Computed values

According to r2SCAN+U, at 300 K with vibrations, YCu3Cr4O12 in Im-3 has a volume at 300 K with vibrations by r2SCAN+U of 9.66 Å³ per atom.
At the r2SCAN+U, at 300 K with vibrations level, Cr4SiS8 in F-43m shows a volume at 300 K with vibrations by r2SCAN+U of 18.85 Å³ per atom.
At the r2SCAN+U, at 300 K with vibrations level, Ni3(AsO4)2 in Cmce shows a volume at 300 K with vibrations by r2SCAN+U of 10.63 Å³ per atom. As measured, it has a volume of 10.51 Å³/atom (diffraction).
At the r2SCAN+U, at 300 K with vibrations level, double perovskite MnNiO6Pr2 shows a volume at 300 K with vibrations by r2SCAN+U of 11.68 Å³ per atom.